Computed values

SnSi5Ge6 in P3m1, substitutional Bi impurity at the Si site (site 2 of 5), substituted fraction x = 1/20; DFT-PBEsol; a-axis lattice constant: 4.025 Å; cell parameter along the c axis: 19.59 Å; mean dopant-site bond length (CN = 4): 2.700 Å; change in cell volume per atom: 1.969 %
Cd5S4Se in Cm, As substituting for S (site 1 of 4), 1 in 12; DFT-r2SCAN; a-axis lattice constant: 7.267 Å; length of lattice vector b: 4.197 Å; cell parameter along the c axis: 17.37 Å; mean dopant-site bond length (CN = 4): 2.586 Å; change in cell volume per atom: 0.663 %
Be2MnCo in Fm-3m, substitutional Al impurity at the Co site, substituted fraction x = 1/8; DFT-PBEsol; a-axis lattice constant: 5.279 Å; mean dopant-site bond length (CN = 8): 2.392 Å; change in cell volume per atom: 1.863 %
CdHgTe2 in P-4m2, substitutional Ga impurity at the Cd site, substituted fraction x = 1/8; DFT-r2SCAN; a-axis lattice constant: 4.650 Å; cell parameter along the c axis: 6.568 Å; mean dopant-site bond length (CN = 4): 2.701 Å; change in cell volume per atom: 0.201 %
D019 Ti3Ga in P63/mmc, substitutional Pb impurity at the Ga site, substituted fraction x = 1/6; DFT-r2SCAN; a-axis lattice constant: 5.729 Å; cell parameter along the c axis: 4.656 Å; mean dopant-site bond length (CN = 12): 2.913 Å; change in cell volume per atom: 2.377 %
Sc5InN6 in C2/m; DFT-PBE; a-axis lattice constant: 16.68 Å; length of lattice vector b: 3.224 Å; cell parameter along the c axis: 5.573 Å
InGaSe2 in I4/mcm; DFT-PBEsol; a-axis lattice constant: 7.906 Å; cell parameter along the c axis: 6.282 Å; crystallographic density Dx: 5.795 g/cm3; average nearest-neighbour interatomic distance: 2.613 Å; average distance between Se and its 2 nearest neighbours: 2.437 Å; vs lab value: a = 8.051, c = 6.317 Å (X-ray diffraction)
Li4AgF5 in C2/m; DFT-PBEsol; a-axis lattice constant: 9.564 Å; length of lattice vector b: 2.834 Å; cell parameter along the c axis: 8.023 Å
Ge3Si3N8 in R-3m, substitutional S impurity at the N site (next to 2 Ge and 2 Si), substituted fraction x = 1/16; DFT-r2SCAN; a-axis lattice constant: 5.751 Å; cell parameter along the c axis: 14.05 Å; mean dopant-site bond length (CN = 4): 2.214 Å; change in cell volume per atom: 5.129 %
Ti3MoAl2N2 in P3m1; DFT-PBE; a-axis lattice constant: 2.998 Å; cell parameter along the c axis: 13.58 Å
VTaC2 in I41/amd; DFT-PBEsol; a-axis lattice constant: 4.316 Å; cell parameter along the c axis: 8.581 Å
NiAgAl2 in C2/m; DFT-PBE; a-axis lattice constant: 8.494 Å; length of lattice vector b: 2.845 Å; cell parameter along the c axis: 4.956 Å; crystallographic density Dx: 6.247 g/cm3; average nearest-neighbour interatomic distance: 2.564 Å; lattice angle β of the conventional cell: 101.8 deg
SiC3 in R3m; DFT-PBEsol; a-axis lattice constant: 2.818 Å; cell parameter along the c axis: 14.03 Å; crystallographic density Dx: 3.312 g/cm3; average nearest-neighbour interatomic distance: 1.638 Å; smallest interatomic separation: 1.530 Å
Pd2GeSi in Pmn21; DFT-PBE; a-axis lattice constant: 3.463 Å; length of lattice vector b: 5.823 Å; cell parameter along the c axis: 6.273 Å
IGZO (InGaZnO4) in R3m, substitutional Sn impurity at the Ga site, substituted fraction x = 1/4; DFT-PBEsol; a-axis lattice constant: 3.361 Å; cell parameter along the c axis: 25.96 Å; mean dopant-site bond length (CN = 5): 2.035 Å; change in cell volume per atom: 3.669 %
Sn2S3Se in Imm2, substitutional P impurity at the S site (site 3 of 3), substituted fraction x = 1/12; DFT-r2SCAN; a-axis lattice constant: 7.490 Å; length of lattice vector b: 7.515 Å; cell parameter along the c axis: 10.61 Å; mean dopant-site bond length (CN = 3): 2.585 Å; change in cell volume per atom: 1.285 %